Computed values

According to rSCAN, KTaO3 (Pm-3m) has a volume of 12.7 Å³ per atom. Experiment gives it a volume of 12.69 Å³/atom (298 K, diffraction).
According to GGA-PBE, rutile VO2 (P42/mnm, no. 136) (+2.4% biaxial strain in the (001) plane) has a volume of 10.3 Å³ per atom. Experiment gives unstrained VO2 (P42/mnm) a volume of 9.77 Å³/atom (diffraction).
According to PET-OMAD-S (machine-learned potential), TiIrCo2Si4 (Pm, no. 6) has a volume of 12.3 Å³ per atom.
According to PET-OMAD-S (machine-learned potential), YSc3Al3N7 (R3m) has a volume of 10.3 Å³ per atom.
At the SevenNet-l3i5 (machine-learned potential) level, Y2LuScO6 (R3, no. 146) (R3 order with 23% unlike pairs) shows a volume of 13.8 Å³ per atom.
At the PBE+D3(BJ) level, In3GaSe2S2 (P3m1) shows a volume of 26.3 Å³ per atom.
At the GGA-PBEsol level, Ba2HgCoO4 (P4/mmm, no. 123) shows a volume of 17.5 Å³ per atom.
According to PET-MAD-S 1.6 (machine-learned potential), PdPtGeSi (Pm, no. 6) (-1.5% biaxial strain in the (100) plane) has a volume of 15.4 Å³ per atom.
At the GGA-PBE level, ordered AgCl0.5Br0.5 (P4/mmm, no. 123) shows a volume of 21.7 Å³ per atom.
At the EAM (force field) level, base-centered orthorhombic (BCO) TiNi (remark: doubtful: it relaxed to a cell whose proportions differ from the given one's by over 8%) shows a volume of 14.2 Å³ per atom. In the lab, TiNi (P21/m) shows a volume of 13.69 Å³/atom (diffraction).
At the PET-MAD-S 1.6 (machine-learned potential) level, SnS2 (Fd-3m) (+1% uniaxial strain along [110]) shows a volume of 23.7 Å³ per atom.
According to GGA-PBE, ordered Ta0.5Nb0.5As0.375P0.625 (Pm, no. 6) (+0.8% uniaxial strain along [100]) has a volume of 16.6 Å³ per atom.